Calculated properties

Crystal  Space group  Case  Method  Remark  Result  measured
Cs3SeI  Pnma  -  r2SCAN+rVV10  -  net magnetic moment 0.00 μB per atom  -
PbF2  P-62m  -  G0W0 with spin-orbit coupling  -  calculated band gap 5.17 eV  PbF2 (Fm-3m): band gap = 5.84 eV (298 K, reflectance)
Ca5Mn4O10  P-1  -  r2SCAN+U  the magnetic order is undecided  largest atomic moment 4.10 μB; magnetisation 0.09 T; lead of parallel spins over the best other order -2.4 meV per magnetic atom  -
BeClF  Cmc21  -  r2SCANh  -  formation energy -2.60 eV per atom  -
Mn2Ir4ZnGa  R-3m  -  r2SCAN with spin-orbit coupling in second variation  -  orbital moment of the most magnetic atom in r2SCAN 0.062 μB  -
CoTeO3  Pnma  double counting: following, kelvin: 1200  PBEsol+DMFT at 1200 K  -  magnetic ions' share of the states at the poorer edge of the gap by DMFT, taken as 0 if there is no gap or a wide band sets it 44 %  -
ScMn6GaSn5  P6mm  -  r2SCAN  -  volume 18.7 Å³ per atom  -
double perovskite Cs2LiGdCl6  -  -  r2SCAN+rVV10  -  volume 28.4 Å³ per atom  -
NiMn2Cl6  P-1  -  PBE  -  volume 21.1 Å³ per atom  -
Ti4Fe5Sb4  P-43m  -  PBE  -  formation energy -0.35 eV per atom  -
Na2CaAs  P4/nmm  -  r2SCAN+rVV10  -  volume 26.8 Å³ per atom  -
CsMn4AsSe3  Amm2  -  r2SCAN  -  largest atomic moment 4.04 μB; magnetisation 0.00 T; lead of parallel spins over the best other order -411 meV per magnetic atom  -
Ca2Mn3Sb2O12  R3  -  HSE06  -  band gap by HSE06 3.07 eV  -
La6OsBi2  P-62m  -  r2SCAN+rVV10  -  volume 32.0 Å³ per atom  -
Ta3C2N  R3m  -  r2SCAN  -  volume 11.0 Å³ per atom  -
CsAlSeS  C2/c  -  HSE06  -  formation energy -1.40 eV per atom  -
Ba2AsCl  I41/amd  -  r2SCAN+rVV10  -  net magnetic moment 0.00 μB per atom  -
PbLuAuSe3  Cmcm  -  rev-vdW-DF2  -  density 8.45 g/cm³; energy above competing phases 54 meV/atom  -
K2CdPdF6  P4/mmm  -  r2SCAN  -  largest atomic moment 1.23 μB; magnetisation 0.00 T; lead of parallel spins over the best other order -333 meV per magnetic atom  -
LiMg2GaS4  I-42m  -  r2SCAN  -  net magnetic moment 0.00 μB per atom  -
Tc5N3  P-6m2  -  r2SCAN  -  net magnetic moment 0.00 μB per atom  -
TaWO2Cl5  Immm  -  r2SCAN+rVV10  -  calculated band gap 0.00 eV  -
LaNi2O6  P-31m  -  r2SCAN+U  -  formation energy -1.47 eV per atom  -
TaReTe4  Pc  -  HSE06  -  calculated least direct gap 1.18 eV  -